Calculated properties

Ba2YbTaO6 (space group Fm-3m) was studied in PBE, where its formation energy per atom equals -3.01 eV per atom.

Measurements on KV4O10 (Cmcm) find a volume of 13.26 Å³/atom (diffraction). Within rev-vdW-DF2, KV4O10 (space group Cmcm) is found to have a volume per atom of 13.3 Å3/atom.